Calculated properties

Q: What does LDA+U give for GaAuO2 (space group P4mm)?
A: The calculated band gap is 0.00 eV.

Task: estimate the PW91 result for RuCoIr2Si8 (space group P2/m) (+3% uniaxial strain along [010]).
Answer: calculated band gap 0.00 eV

Q: What does DFT (r2SCAN) give for a 2D form of ordered ZrSnS0.5Se3.5?
A: The calculated band gap is 0.00 eV.

Q: What does DFT (PBE) give for cesium niobate (space group P4mm)?
A: The calculated band gap is 1.61 eV.

Task: estimate the HSE06@PBE result for Sb2Ga3AlP6 (space group P1).
Answer: calculated band gap 0.45 eV

Q: What does GW (G₀W₀@PBE) give for wurtzite indium phosphide?
A: The calculated band gap is 1.06 eV.
Experimentally, InP (P63mc) has a band gap of 1.42 eV (nanostructure, 300 K, photoluminescence).

Q: What does DFT (PBE) give for TiMoN (space group I-4m2) (-1.6% biaxial strain in the (001) plane)?
A: The calculated band gap is 0.00 eV.

Q: What does DFT (PBEsol) give for Zn4Ca3P4 (space group Immm)?
A: The calculated band gap is 0.00 eV.

Task: estimate the SCAN result for AlY3As4 (space group P3m1) (under 8 GPa pressure) (remark: doubtful: the cell's symmetry or starting geometry may have kept it from a lower structure).
Answer: calculated band gap 0.00 eV

Q: What does hybrid DFT (HSE06) give for TiAl2SrO6 (space group Imm2)?
A: The calculated band gap is 3.70 eV.

Task: estimate the HSEsol result for hafnium silicate (space group F-43m).
Answer: calculated band gap 6.41 eV
When HfSiO4 (amorphous) is measured, the band gap is 6.0 eV.

Q: What does DFT (PBE) give for Mn4FeNiB4 (space group C2/m) (on the lattice of W4FeNiB4)?
A: The calculated band gap is 0.00 eV.

Task: estimate the WC result for Ta2Ni (space group Fm-3m) (ε = +1.6% along [001], all other strain components zero).
Answer: calculated band gap 0.00 eV
In experiments on unstrained Ta2Ni (C16, I4/mcm), the band gap is 0 eV (a metal, no gap).

Task: estimate the DFT (PBEsol) result for Nb2GeSn (space group P-6m2).
Answer: calculated band gap 0.00 eV

Q: What does DFT (r2SCAN) give for MgSc2S4 (space group Fd-3m) (started as Fd-3m)?
A: The calculated band gap is 2.00 eV.
Experiment gives it a band gap of 3.0 eV (powder, 300 K, optical).

Task: estimate the DFT (PBEsol) result for Cd4SnSeTe4 (space group R3m).
Answer: calculated band gap 0.00 eV